[evGW0@r²SCAN] MgRh₂S₄ (space group #227): calculated minimum vertical band gap = 1.723 eV
[CAM-B3LYP] Mg6TiO8 (space group Fm-3m), -1% uniaxial strain along [001]: calculated minimum vertical band gap = 8.822 eV, energy relative to the unstrained structure = 0.663 meV/atom, uniaxial stress σ (positive in tension) = -2.173 GPa
[TASK] Sr₃In₂O₅Te (space group #123): calculated minimum vertical band gap = 1.399 eV
[HSE06 hybrid DFT] K₂NbVS₄ (space group #187): calculated minimum vertical band gap = 0.387 eV
[HSE06 hybrid DFT] MgAl₂SiO₆ (space group #148): calculated minimum vertical band gap = 7.883 eV, mh* (harmonic average over directions) = 1.853 mₑ
[BEEF-vdW] HfPtSSe3 (space group Pm): calculated minimum vertical band gap = 0.611 eV
[HSE06 hybrid DFT] MgSiN2 (space group Cm), on the lattice of MgGeN2: calculated minimum vertical band gap = 3.462 eV [experiment: MgSiN2 (Pna21): smallest direct gap 6.35 eV (film, optical transmittance)]
[evGW0@r²SCAN] Cs2NaLi2Br5 (space group P1), -1.5% uniaxial strain along [100]: calculated minimum vertical band gap = 7.128 eV
[B3LYP] Hg3S2Se (space group P-4m2): calculated minimum vertical band gap = 0.357 eV
[r2SCAN meta-GGA] Rb2CdSi (space group Cmcm): calculated minimum vertical band gap = 0.473 eV
[HSE06 hybrid DFT] Ta₂In₂O₂BrCl₇ (space group #1): calculated minimum vertical band gap = 2.050 eV
[DFT (PBEsol)] ZnTiCl₆ (space group #225): calculated minimum vertical band gap = 1.641 eV
[HSE12s] BaCu₂O₄ (space group #88): calculated minimum vertical band gap = 2.403 eV
[mTASK] bismuth trisulfide (Bi₂S₃) (space group #114): calculated minimum vertical band gap = 2.460 eV [experiment: Bi2S3 (Pnma): smallest direct gap 1.7 eV (electrodeposited film)]
[WC] Li₃MoO₃Br₃ (space group #146): calculated minimum vertical band gap = 2.051 eV
[MGGAC] C₁₀H₇Sb₃ (space group #2): calculated minimum vertical band gap = 1.209 eV
[PBEsol+D3(BJ)] ordered Cd₀.₅Hg₀.₅S (space group #33): calculated minimum vertical band gap = 0.197 eV
[HSE06 hybrid DFT] Mg₂Cd₂HgTe₅ (space group #8): calculated minimum vertical band gap = 1.750 eV
[DD-r²SCANH] ordered AlAs₀.₈Sb₀.₂ (space group #82), +2.25% axial strain in the [001] direction: calculated minimum vertical band gap = 2.405 eV
[DFT (PBEsol)] Sc₃InGa₂Al₄P₁₀ (space group #5): calculated minimum vertical band gap = 1.123 eV
[revM06] Cd₃Zn₂Te₄Se (space group #8), under 1.5 GPa pressure: calculated minimum vertical band gap = 3.017 eV
[HSE06 hybrid DFT] LiVPtCd (space group #216): calculated minimum vertical band gap = 0.780 eV, Voigt–Reuss–Hill shear modulus = 42.93 GPa, Young's modulus E in the Hill approximation = 116.7 GPa, elastic stiffness constant C11 = 177.4 GPa, elastic stiffness constant C12 = 119.0 GPa, elastic stiffness constant C44 = 55.59 GPa
[HSE06 hybrid DFT] Ag₄SnSiS₆ (space group #8), +3% shear deformation between [100] and [010]: calculated minimum vertical band gap = 1.104 eV, energy relative to the unstrained structure = 1.117 meV/atom, τ = 0.519 GPa
[HSE12] Li₅PTe (space group #123), at the lattice parameters of Li₅PSe: calculated minimum vertical band gap = 2.633 eV, mh* (harmonic average over directions) = 0.432 mₑ